{"compound": "VCu3", "space_group": "I4/mmm", "method": "mBEEF", "electronic density of states near the Fermi level (within about 0.4 eV) [states/eV per atom]": 0.628}
{"compound": "GdMgPt2Sc2", "space_group": "C2/m", "method": "MACE-MPA-0 (machine-learned potential)", "volume per atom [Å³/atom]": 21.0}
{"compound": "TeTi3", "space_group": "Cmcm", "method": "GGA-PBEsol", "formation energy from the elements [eV atom⁻¹]": -0.37}
{"compound": "chalcopyrite ZnGeAs2", "space_group": "I-42d", "method": "r²SCAN", "volume per atom [Å³/atom]": 22.5, "experiment": "volume = 22.40 Å³/atom (diffraction)"}
{"compound": "Cu2TiZn", "space_group": "F-43m", "method": "r²SCAN", "calculated energy band gap [eV]": 0.00}
{"compound": "Mo2V", "space_group": "P-3m1", "method": "PET-OMat-S (machine-learned potential)", "lowest zone-center optical phonon frequency (negative if imaginary) [cm⁻¹]": 210.4}
{"compound": "Ag2I6Te", "space_group": "R-3", "method": "rVV10", "formation energy from the elements [eV atom⁻¹]": -0.51}
{"compound": "ordered In0.5Al1.5NAs", "space_group": "P3m1", "system": "biaxial ε_∥ = -0.5%, (11-20) plane", "method": "PET-OMAD-S (machine-learned potential)", "volume per atom [Å³/atom]": 17.4}
{"compound": "CuFeSb", "space_group": "P4/nmm", "method": "r2SCAN+rVV10", "magnetic moment [μB per atom]": 0.86, "experiment": "saturation moment per atom = 0.5667 μB (polycrystal, 2 K, SQUID magnetometry)"}
{"compound": "AgCaSi2Zn", "space_group": "I-4m2", "method": "N12", "electronic density of states near the Fermi level (within about 0.2 eV) [states/eV per atom]": 0.190}
{"compound": "AsRuZn", "space_group": "P4/nmm", "method": "PBEsol+DMFT", "highest long-lived on-site d-electron moment in the paramagnetic (PM) phase [Bohr magnetons]": 0.070, "maximum short-time (τ = 0) d-shell moment [Bohr magnetons]": 1.427, "quasiparticle mass enhancement": 1.086}
{"compound": "BaCa3Pd", "space_group": "Pm-3m", "method": "r²SCAN", "λ_e-ph": 0.293, "electronic MFP λ_e (T = 300 K) [nm]": 6.526}
{"compound": "Al2FeRh3", "space_group": "P4/mmm", "method": "GGA-PBEsol", "polycrystalline transverse sound velocity [km s⁻¹]": 3.391, "Debye temperature Θ_D from the average sound velocity [K]": 478.5}
{"compound": "Al3Cu3NbTa", "space_group": "P4mm", "system": "+3% biaxial strain in (001), no Poisson relaxation", "method": "PET-OMAD-S (machine-learned potential)", "remark": "without LO-TO splitting", "highest-frequency Γ mode without LO–TO splitting [cm⁻¹]": 303}
{"compound": "Cu4Zn2Si2SeS7", "space_group": "Pm", "method": "GGA-PBEsol", "volume per atom [Å³/atom]": 17.9}
{"compound": "LaO6Y3", "space_group": "Cm", "method": "GGA-PBEsol", "calculated energy band gap [eV]": 4.00}
{"compound": "C14 zirconium dialuminide", "method": "vdW-DF-cx", "electronic density of states near the Fermi level (within about 0.4 eV) [states/eV per atom]": 0.381}
{"compound": "LaNa2Se4Y", "space_group": "P2/m", "method": "r²SCAN", "ε_s": 13.7}
{"compound": "PtSTe", "space_group": "P3m1", "method": "r2SCAN+D3(BJ)", "remark": "doubtful: the cell and its end members may not have kept one structure", "ΔH_mix relative to PtS2 (P-3m1) and PtTe2 (P-3m1) [meV per atom]": 53.51}
{"compound": "CN2TaZr2", "space_group": "Imm2", "method": "r2SCAN+rVV10", "formation energy from the elements [eV atom⁻¹]": -1.51}
{"compound": "CrMo4", "space_group": "R-3m", "method": "PET-OMat-S (machine-learned potential)", "volume per atom [Å³/atom]": 15.0}
{"compound": "Bi3Ga5PSb", "space_group": "R3m", "method": "PET-OMAD-S (machine-learned potential)", "Hill shear modulus [GPa]": 20.84, "aggregate Young's modulus Y (VRH) [GPa]": 54.33, "second-order elastic constant C11 [GPa]": 76.38, "second-order elastic constant C12 [GPa]": 33.13, "second-order elastic constant C13 [GPa]": 26.50, "second-order elastic constant C33 [GPa]": 89.86}
{"compound": "Au2Fe2La3", "space_group": "C2/m", "method": "GGA-PBEsol", "formation energy from the elements [eV atom⁻¹]": -0.36}
{"compound": "InLiPtTi", "space_group": "F-43m", "method": "RPA@r2SCAN", "formation energy from the elements [eV atom⁻¹]": -0.71}
{"compound": "Mg2ZnO3", "space_group": "P-6m2", "method": "GGA-PBEsol", "lowest zone-center optical phonon frequency (negative if imaginary) [cm⁻¹]": 105.0, "lattice thermal conductivity at room temperature, averaged over x, y and z [W/(m·K)]": 24.14, "lattice thermal conductivity perpendicular to the c axis at room temperature [W/(m·K)]": 22.30, "κ_L along the c axis at room temperature [W/(m·K)]": 27.82, "orientation-averaged phonon thermal conductivity at room temperature for isotopically pure material [W/(m·K)]": 24.93}
{"compound": "ordered Mg0.2Cd0.2Hg0.6Se", "space_group": "R3m", "method": "PET-OMat-S (machine-learned potential)", "Hill shear modulus [GPa]": 14.91, "aggregate Young's modulus Y (VRH) [GPa]": 40.04, "second-order elastic constant C11 [GPa]": 67.99, "second-order elastic constant C12 [GPa]": 32.91, "second-order elastic constant C13 [GPa]": 27.65, "second-order elastic constant C33 [GPa]": 70.27}
{"compound": "O2VW", "space_group": "R-3m", "method": "HSE", "calculated energy band gap [eV]": 0.00}
{"compound": "Fe2InNb", "space_group": "Fm-3m", "system": "biaxial ε_∥ = +1%, (110) plane", "method": "HSE", "remark": "without LO-TO splitting", "highest-frequency Γ mode without LO–TO splitting [cm⁻¹]": 279}
{"compound": "Ru3Ta", "space_group": "Pm-3m", "method": "BLYP", "volume per atom [Å³/atom]": 15.4}
{"compound": "ordered Mg0.25Cd0.75S", "space_group": "P3m1", "system": "+1.5% strain applied along the [0001] axis", "method": "LDA", "strain energy E_s [meV per atom]": 1.036, "tension-positive uniaxial stress [GPa]": 1.032}
{"compound": "ScYTl2Te3S", "space_group": "Pm", "method": "HSE", "calculated lowest direct bandgap [eV]": 1.355}
{"compound": "Mg5S3Se3Zn", "space_group": "R3", "method": "r²SCAN", "volume per atom [Å³/atom]": 23.9}